DFT results

We ran DFT-PBEsol on Eu6AgIn (space group P-6m2) and found that its cell parameter a is 7.076 angstrom, its c-axis lattice parameter is 5.626 angstrom, its theoretical density is 7.723 g/cm³ and its avg. NN distance r_NN is 3.397 angstrom. When MgZn3O4 (space group Cm) is calculated with DFT-PBE, the cell parameter a is 11.97 angstrom, the b is 3.296 angstrom, the c-axis lattice parameter is 5.685 angstrom, the theoretical density is 4.784 g/cm³, the avg. NN distance r_NN is 1.994 angstrom and the conventional unit cell angle β is 118.3 °. When NiCo5Pd2 (space group P3m1) (+3% biaxial strain in the (0001) plane) is calculated with DFT (LDA), the cell parameter a is 2.610 angstrom, the c-axis lattice parameter is 15.82 angstrom, the theoretical density is 10.08 g/cm³, the avg. NN distance r_NN is 2.434 angstrom, the min. Co–1NN distance is 2.377 angstrom and the longest center-to-vertex distance in the Co coordination polyhedron is 2.610 angstrom. When ScGaO3 (space group P63/mmc) (+1% uniaxial strain along [0001]) is calculated with DFT-PBEsol, the cell parameter a is 3.279 angstrom, the c-axis lattice parameter is 11.85 angstrom, the theoretical density is 4.895 g/cm³, the avg. NN distance r_NN is 1.972 angstrom, the min. Sc–1NN distance is 2.138 angstrom and the longest center-to-vertex distance in the Sc coordination polyhedron is 2.138 angstrom. We ran DFT-PBE on YMo2Fe10 (space group Immm) and found that its cell parameter a is 4.719 angstrom, its b is 8.512 angstrom and its c-axis lattice parameter is 8.574 angstrom. When Sc2InN3 (space group P-3m1) is calculated with DFT (LDA), the cell parameter a is 3.191 angstrom, the c-axis lattice parameter is 7.695 angstrom, the theoretical density is 6.037 g/cm³, the avg. NN distance r_NN is 2.227 angstrom, the min. N–1NN distance is 2.208 angstrom and the longest center-to-vertex distance in the N coordination polyhedron is 2.288 angstrom. We ran DFT-PBE on spinel MgCr2S4 (at 5 GPa) and found that its cell parameter a is 10.01 angstrom, its theoretical density is 3.393 g/cm³, its avg. NN distance r_NN is 2.385 angstrom and its average of the 4 shortest interatomic distances from the Mg site is 2.386 angstrom. In the lab, MgCr2S4 (Fd-3m) at ambient pressure shows a = 10.143 Å (powder). We ran DFT-PBE on GeSi2O6 (space group C2) (-0.5% biaxial strain in the (001) plane) and found that its cell parameter a is 8.763 angstrom, its b is 4.980 angstrom, its c-axis lattice parameter is 5.586 angstrom, its theoretical density is 3.063 g/cm³, its avg. NN distance r_NN is 1.644 angstrom and its min. Ge–1NN distance is 1.752 angstrom.